Q: What does DFT-r2SCAN give for orthorhombic tantalum phosphide (No. 63) (biaxially strained by +1% in the (001) plane)?
A: The V/N is 16 Å³ per atom.

Q: What does DFT-r2SCAN give for ZrSn3Se8 (P-3m1)?
A: The calculated energy gap is 0.4 eV.

Task: estimate the PET-OMat-S (machine-learned potential) result for orthorhombic cesium lead bromide (No. 38) (remark: doubtful).
Answer: ΔHf -1.5 eV atom⁻¹

Q: What does sX-LDA give for triclinic C10H8Br2Cl2N2Pd (No. 2) (at 0.5 GPa)?
A: The calculated energy gap is 3.7 eV.

Task: estimate the r²SCAN+D3(BJ) result for C8H18As2O4 (C2/m) (at 2 GPa).
Answer: orientationally averaged effective hole mass (harmonic average) 3.347 m0

Task: estimate the SevenNet-0+D3(BJ) (machine-learned potential) result for monoclinic Cu2Ga2SiGeSe8 (No. 5).
Answer: modulus of rigidity (Hill average) 18.19 GPa, aggregate Young's modulus Y (VRH) 47.49 GPa, Poisson's ratio (Hill) 0.305, longitudinal wave velocity of the polycrystalline aggregate 3.533 km/s, transverse sound velocity vt of the polycrystalline aggregate 1.871 km/s and Debye temperature from elastic constants 219.6 K

Task: estimate the mTASK result for cubic Sr2ZrHfO6 (No. 225).
Answer: calculated energy gap 5.1 eV

Task: estimate the DFT-r2SCAN result for hexagonal Zr6IrBiSb (No. 190).
Answer: ρ 8.873 g/cm3, mean NN distance 2.881 Å, a 7.928 Å and lattice constant c 7.360 Å

Task: estimate the MACE-MPA-0 (machine-learned potential) result for rhombohedral Hf2V3Co (No. 166).
Answer: V/N 16 Å³ per atom

Task: estimate the rVV10 result for orthorhombic C2H6Cl5SeTa (No. 36) (biaxially strained by -1% in the (001) plane).
Answer: orientationally averaged effective hole mass (harmonic average) 3.272 m0, E(ε) − E(0) 0.263 meV per atom and direction-averaged in-plane stress σip (positive for tension) -0.248 GPa

Q: What does DFT (LDA) give for trigonal Pt2PdMn3 (No. 156) (remark: not the ground state)?
A: The net magnetization is 1.9 μB/atom.

Q: What does N12-SX give for trigonal AcCuTeO6 (No. 149)?
A: The highest spin moment of any atom is 1.054 Bohr magnetons.

Q: What does MACE-MPA-0 (machine-learned potential) give for orthorhombic AgCu2MnSe4 (No. 40)?
A: The V/N is 23 Å³ per atom.

Task: estimate the TM result for cubic BaFeO3 (uniaxial [001] strain of +2.4%, laterally clamped).
Answer: net magnetization 0.7 μB/atom
Experiment gives unstrained BaFeO3 (cubic perovskite, Pm-3m) a saturation moment per atom of 0.7 μB (powder, in a saturating field, magnetisation).

Task: estimate the DFT-r2SCAN result for rhombohedral Ga2Al5N4Bi3 (No. 160).
Answer: ρ 6.367 g/cm3, mean NN distance 2.185 Å, a 3.153 Å, lattice constant c 86.99 Å and average of the 4 shortest interatomic distances from the N site 1.923 Å

Task: estimate the OFR2 result for CrIr3 (Pm-3m) (+1.5% uniaxial strain along [111]).
Answer: V/N 14 Å³ per atom

Task: estimate the EV93 result for Mg5S2SeTe2 (C2/m).
Answer: CBM effective mass 0.29 m0

Q: What does DFT-PBEsol give for tetragonal VSiP (No. 129) (in the TaSiP lattice)?
A: The density of electronic states g(E) within roughly 0.2 eV on either side of the Fermi level is 0.297 states/eV per atom, the modulus of rigidity (Hill average) is 87.12 GPa, the aggregate Young's modulus Y (VRH) is 199.9 GPa, the C11 is 240.8 GPa, the C12 is 42.86 GPa and the C13 is 12.78 GPa.

Task: estimate the TPSS result for cubic W3Pt (No. 223).
Answer: calculated energy gap 0.0 eV

Task: estimate the HSE06+D3 result for rhombohedral ZrTiSe2H2Br2 (No. 160) (biaxially strained by -0.75% in the (0001) plane).
Answer: calculated minimum vertical band gap 2.148 eV, E(ε) − E(0) 1.409 meV per atom and direction-averaged in-plane stress σip (positive for tension) -1.542 GPa

Q: What does HISS give for GdAg2In (P4/mmm) (P4/mmm order with 33% unlike pairs)?
A: The net magnetization is 1.8 μB/atom.

Q: What does SevenNet-l3i5 (machine-learned potential) give for Cd4HfGeO8 (C2/m)?
A: The frequency of the lowest Γ-point optical mode (negative values denote imaginary frequencies) is 52.22 1/cm.

Task: estimate the HSE06+D3(BJ) result for TiSn3SSe7 (P3m1).
Answer: calculated energy gap 0.8 eV

Task: estimate the r²SCAN+D3(BJ) result for triclinic C4H10Te (No. 1).
Answer: calculated energy gap 3.0 eV

Task: estimate the r²SCAN+SOC result for orthorhombic RbAu2PSe4 (No. 23) (+2.25% biaxial strain parallel to (001), zero out-of-plane strain).
Answer: orientationally averaged effective hole mass (harmonic average) 0.904 m0, E(ε) − E(0) 4.798 meV per atom and direction-averaged in-plane stress σip (positive for tension) 1.093 GPa

Task: estimate the DFT-r2SCAN result for ScAg5As (P4/mmm).
Answer: ρ 8.111 g/cm3, mean NN distance 2.781 Å, a 4.274 Å, lattice constant c 7.389 Å and avg. 1NN shell distance (Ag site) 2.966 Å

Task: estimate the AM05 result for Rb2SnH5F (I4mm).
Answer: bulk modulus B 14 GPa

Q: What does DFT-PBEsol give for tetragonal CoRh6Ni (No. 139) (in the CoRh6Pt lattice) (remark: doubtful)?
A: The net magnetization is 0.2 μB/atom.

Task: estimate the BEEF-vdW result for cubic Ag3TlZrS4 (No. 215).
Answer: V/N 29 Å³ per atom

Q: What does MACE-MPA-0 (machine-learned potential) give for rhombohedral K5CuAs2 (No. 166)?
A: The bulk modulus B is 15 GPa.

Task: estimate the DFT-HSE06 result for orthorhombic indium niobate (No. 18).
Answer: ΔE vs. P2/c order 87.17 meV per atom

Q: What does PET-OMAD-S+D3(BJ) (machine-learned potential) give for tetragonal RuAl2 (No. 139) (-1% strain applied along the [110] axis)?
A: The V/N is 13 Å³ per atom.